We ran PET-OMat-S (machine-learned potential) on LiCa2LaTi4O12 in I4/mmm, no. 139 (P = 4 GPa) and found that its volume is 12 Å³ per atom.
When titanium chromium silicide (Ti2CrSi6) in C222, no. 21 is calculated with DFT (PBE), the density of states within about 0.2 eV of the Fermi level is 0.364 states/eV per atom.
When Sc2SSe2 in P-6m2, no. 187 is calculated with DFT (PBE), the volume is 25 Å³ per atom.
When gallium aluminum antimonide (GaAlSb2) in R3m, no. 160 (biaxial ε∥ = +1%, (0001) plane) is calculated with DFT-LDA, the volume is 29 Å³ per atom.
We ran DFT (PBEsol) on Zn2SSe in P3m1 and found that its calculated band gap is 1.4 eV.
When SnSi4C5 in R3m is calculated with DFT (PBE), the formation energy is 0.1 eV per atom.
We ran PW91 on pyrargyrite Ag3SbS3 (biaxial ε∥ = -2.4%, (0001) plane) and found that its electron effective mass is 0.45 electron masses.
We ran PBEsol+U on a sheet of MnFeCl4 and found that its ionization energy is 7.0 eV.
When AgHgAsS3 in Cc, no. 9 is calculated with DFT (PBE), the volume is 24 Å³ per atom. As measured, it has a volume of 21.86 Å³/atom (diffraction).
We ran r2SCAN meta-GGA on Ti2SiGe3 in C2, no. 5 (under uniaxial strain of -1% in the [001] direction) and found that its density of states within about 0.2 eV of the Fermi level is 0.329 states/eV per atom, its energy relative to the unstrained cell is 1.374 meV/atom and its uniaxial stress, positive in tension is -2.800 GPa.
We ran PBE+U on gadolinium niobium oxide (GdNb3O9) in C2/m, no. 12 and found that its magnetic moment is 0.5 μB per atom.
When Pt2Ni2SiGe3 in Pm, no. 6 is calculated with DFT (PBEsol), the shortest distance from Ni to its first shell of neighbours is 2.264 Å and the longest distance from Ni to its first shell of neighbours is 2.907 Å.